Computed values

[r²SCAN] TiO2 [C2/m]: B_0 = 106 GPa [experimental value: TiO2 (rutile, P42/mnm): bulk modulus = 215.5 GPa (adiabatic, ultrasonic)]
[r²SCAN] holmium dodecaboride(100) [Fm-3m, No. 225]: γ_surf = 2.7 J m⁻²
[r²SCAN] MoTaTiScC4 [P63mc, No. 186]: ρ = 7.95 g/cm^3, energy above the convex hull of competing phases = 70 meV atom⁻¹, E_coh = 7.25 eV/atom, DOS(E_F) = 0.09 per eV per atom
[DD-RSH-CAM with spin-orbit coupling] CaLi2Se2 [P-3m1, No. 164]: calculated E_g = 4.6 eV
[r²SCAN+rVV10] CsGaTe2 [I4/mcm]: ρ = 5.21 g/cm^3, energy above the convex hull of competing phases = 34 meV atom⁻¹, E_coh = 3.07 eV/atom
[r²SCAN+rVV10] AuAg3Sb4Te4 [Pc, No. 7]: B_0 = 33 GPa
[r²SCAN+rVV10] neodymium diselenide [P21/c, No. 14]: cell volume per atom = 25 Å3/atom
[Boltzmann equation in r²SCAN] La3BiThSbHO3 [Pmm2], temperature: 300: orientation-averaged phonon thermal conductivity at 300 K from r²SCAN Boltzmann transport calculations = 5.20 W/mK, lowest principal lattice thermal conductivity at 300 K from the phonon Boltzmann equation with r2SCAN force constants = 2.49 W/mK, κ_L,max/κ_L,min at 300 K (r2SCAN, BTE) = 2.63, average phonon linewidth-to-frequency ratio at 300 K from the Boltzmann transport equation with r2SCAN = 1.30 %, off-diagonal share of the lattice thermal conductivity at 300 K from r2SCAN Boltzmann transport = 2.00 %
[HSE] AlMgLiO3 [Imm2, No. 44], temperature: 300, grain: 20: lattice thermal conductivity along the c axis at 300 K (BTE, HSE06) = 15.87 W/mK
[r²SCAN+U] RbScTiV2O8 [Cm] (remark: the magnetic order is undecided): max. atomic moment = 0.81 μB, volume magnetization μ_0M = 0.15 T, ferromagnetic stabilization energy relative to the lowest competing magnetic order = 0.0 meV per magnetic atom
[r²SCAN+rVV10] AgCuZnAlS4 [I-4], wavelength: 1064, thickness: 10: a* (redness/greenness) = -4, b* (yellowness/blueness) = -7, metric chroma (C*) = 8, solar absorption efficiency of a flat surface = 77 %, T_vis (daylight, 10 nm thick film) = 90 %, width of the photon-energy interval showing hyperbolic behaviour = 0.00 eV
[r²SCAN] lead palladium oxide [Imma, No. 74]: cell volume per atom = 15 Å3/atom [experimental value: volume = 15.05 Å³/atom (diffraction)]
[r²SCAN] In5CuK4Se10 [Cc, No. 9]: magnetization M = 0.0 Bohr magnetons per atom
[r²SCAN] BaCs2GeCl6 [Cm, No. 8]: B_0 = 15 GPa
[G0W0@r²SCAN] Sc4Se3S2 [C2/m, No. 12], start: r²SCAN: excited-electron lifetime at 2 eV from one-shot GW = 1.8 fs, electron λ_inel (2 eV, G₀W₀) = 0.3 nm, inelastic lifetime τ of 2 eV holes in the G0W0 approximation = 24.4 fs, G0W0 hole inelastic mean free path at 2 eV = 6.0 nm, electron λ_inel (5 eV, G₀W₀) = 0.7 nm
[TASK] In4Ag3AsS6 [R3, No. 146]: TASK-calculated energy separation between the lowest direct gap and the fundamental gap = 0.00 eV
[r²SCAN] MnTa2NbS6 [P-1]: calculated E_g = 0.0 eV
[Boltzmann equation in r²SCAN+U] Mo4CoMgO8 [F-43m, No. 216], temperature: 300: average phonon linewidth-to-frequency ratio at 300 K from the Boltzmann transport equation with r2SCAN+U = 0.60 %, proportion of κ_lat due to intermode phonon tunnelling at 300 K (Boltzmann transport, r²SCAN+U) = 1.00 %
[HSE06, on the structure from r²SCAN+U, of the electrons alone, at long wavelengths] alpha-chromium sesquioxide: refractive index n (HSE06) = 2.293, birefringence Δn calculated with HSE06 = 0.039 [experimental value: refractive index = 2.551 (visible)]
[Boltzmann equation in r²SCAN+rVV10, with Sn's mass set to 72.6] SnGeSeS [Pmc21], temperature: 300, mass of: Sn, mass: 72.6: Tr(κ_ph)/3 at T = 300 K from the phonon Boltzmann equation at the r2SCAN level, with one atomic species assigned a different mass = 2.52 W/mK, phonon thermal conductivity κ_ph in the highest-κ direction at 300 K, from the Boltzmann equation with r2SCAN and a modified mass for one element = 4.53 W/mK, smallest principal component of the lattice thermal conductivity tensor at 300 K from the Boltzmann transport equation with r²SCAN and a modified mass for one element = 1.27 W/mK, r2SCAN-BTE phonon thermal conductivity anisotropy factor (highest/lowest direction) at 300 K after changing the atomic mass of one element = 3.57, orientationally averaged lattice thermal conductivity κ_l at 300 K with monoisotopic elements and mass substitution on one species (Peierls–Boltzmann equation, r2SCAN) = 2.58 W/mK, average phonon linewidth-to-frequency ratio at 300 K from the r2SCAN Boltzmann transport equation with the mass of one element modified = 1.90 %
[PET-OMat, anharmonic (SCPH), on a structure that the potential relaxed and DFT didn't] iron monoxide [Fm-3m, No. 225], temperature: 300: minimum static SCPH frequency in the supercell at 300 K with a machine-learning interatomic potential = 52 cm-1, static-limit frequency of the lowest-lying mode that doubles the unit cell, from SCPH at 300 K with a machine-learned force field = 99 cm-1, lowest static optical phonon frequency at Γ, if that mode is polar (SCPH, ML potential, 300 K) = 280 cm-1, lattice anharmonicity σ for thermal plus zero-point displacements at 300 K by SCPH with a machine-learning force field = 0.45, MLIP-based SCPH lattice vibrational free energy at 300 K = 9.9 meV atom⁻¹, dynamical stabilization temperature (SCPH, machine-learned potential) = 90 K
[r²SCAN+D4, for the best-conducting or the mean polarisation] Y2NCl2 [P-3m1, No. 164]: photon energy for an interband contribution of 1 to the imaginary permittivity (light polarized along the best-conducting direction or polarization-averaged) = 1.23 eV, lowest plasmon resonance energy (max-conductivity or avg. polarization) = 2.06 eV
[r²SCAN] Zn2AsN3 [Cmc21, No. 36]: elastic shear modulus = 88 GPa, Young's modulus = 226 GPa
[r²SCAN] Tl3Ir5Te10 [C2/m]: B_0 = 40 GPa
[r²SCAN] Cu3MnMg2Sb2As [Imm2, No. 44]: max. atomic moment = 4.18 μB, volume magnetization μ_0M = 0.00 T, magnitude of the spin polarisation of the Fermi-level density of states = 0.00 %, ferromagnetic stabilization energy relative to the lowest competing magnetic order = -30 meV per magnetic atom
[r²SCAN] Re2GaGe2Si [P4mm]: ρ = 12.02 g/cm^3, energy above the convex hull of competing phases = 183 meV atom⁻¹, E_coh = 5.04 eV/atom, DOS(E_F) = 0.30 per eV per atom
[HSEsol] MgBa3Te2S3 [P63/m, No. 176]: cell volume per atom = 30 Å3/atom
[HSE] Cu5NaS3 [P6322, No. 182]: calculated E_g = 0.0 eV [experimental value: optical gap = 0.49 eV (hydrothermally synthesised, diffuse reflectance)]
[r²SCAN+rVV10] TlSe-type In0.5Ga0.5Se: magnetization M = 0.0 Bohr magnetons per atom
[r²SCAN+DMFT at 600 K with a fixed double counting, paramagnetic, with an assumed rate for phonons] CrNiO2 [P21/m, No. 11], double counting: fixed, bands: r2scan, kelvin: 600: electrical resistivity ρ of the paramagnetic phase at 600 K from DMFT = 504 uOhm cm, paramagnetic DMFT Seebeck coefficient at 600 K = 49 μV/K
[phonons at Γ and the response to a field (r²SCAN)] ordered Cd0.5Zn0.5Sb [P21/c, No. 14], temperature: 600, bands: hse06, carriers: holes, doping: 19: relative permittivity ε_r (static, AMSET input) = 29.6, effective polar-optical-phonon (POP) energy = 11 meV
[r²SCAN] YBiAl2O6 [Pmc21], (100) surface: γ_surf = 0.8 J m⁻²